DFT results

r2SCAN meta-GGA run on Pb2HfGeO8 [#47] (remark: without LO-TO splitting) finished: top optical phonon = 785 cm⁻¹
DFT (PBEsol) run on TaRuNiCu [Pmmm], -1.6% biaxial strain in the (001) plane (remark: without LO-TO splitting) finished: top optical phonon = 264 cm⁻¹
SevenNet-l3i5 (machine-learned potential) run on Y2CdSiO6 [#148], on the lattice of CdLa2SiO6 (remark: without LO-TO splitting) finished: top optical phonon = 653 cm⁻¹
r2SCAN meta-GGA run on BaY2O4 (barium yttrium oxide) [#227] (remark: without LO-TO splitting) finished: top optical phonon = 565 cm⁻¹
DFT (PBEsol) run on CsClF6 [#166], -1% uniaxial strain along [11-20] (remark: without LO-TO splitting) finished: top optical phonon = 605 cm⁻¹
r2SCAN+D3(BJ) run on zirconium titanium selenide ZrTiSe4 [#10], +1.5% biaxial strain in the (100) plane (remark: without LO-TO splitting) finished: top optical phonon = 279 cm⁻¹
PET-OMat-S+D3(BJ) (machine-learned potential) run on bismuth indium sulfide BiInS3 [#36] (remark: without LO-TO splitting) finished: top optical phonon = 327 cm⁻¹
PET-OMat-S (machine-learned potential) run on InGa6As5Sb2 [Imm2], at 3 GPa (remark: without LO-TO splitting) finished: top optical phonon = 264 cm⁻¹
DFT (PBEsol) run on Ta2ZnAl intermetallic [#38], +3% biaxial strain in the (001) plane (remark: without LO-TO splitting) finished: top optical phonon = 356 cm⁻¹
rVV10 run on P4Se4Br3Cl [#8] (remark: without LO-TO splitting) finished: top optical phonon = 386 cm⁻¹
HSE12s run on 1T-palladium diselenide, at 15 GPa (remark: without LO-TO splitting) finished: top optical phonon = 267 cm⁻¹ [measured: PdSe2 (orthorhombic puckered pentagonal layered, Pbca) at ambient pressure: highest zone-centre phonon 271.5 cm⁻¹ (300 K, Raman)]
DFT (PBEsol) run on LiTl4F5 [I4/m] (remark: without LO-TO splitting) finished: top optical phonon = 419 cm⁻¹
r2SCAN meta-GGA run on SnHfSiGeO7 [P1], -3.6% uniaxial strain along [001] (remark: without LO-TO splitting) finished: top optical phonon = 949 cm⁻¹
r2SCAN meta-GGA run on sodium barium tantalum oxide NaBa2TaO5 [#71] (remark: without LO-TO splitting) finished: top optical phonon = 689 cm⁻¹
SevenNet-0 (machine-learned potential) run on Sc3YC2Se2 [#156] (remark: without LO-TO splitting) finished: top optical phonon = 467 cm⁻¹
DFT (PBEsol) run on potassium rubidium palladium hydride KRb3Pd2H4 [#38] (remark: without LO-TO splitting) finished: top optical phonon = 1703 cm⁻¹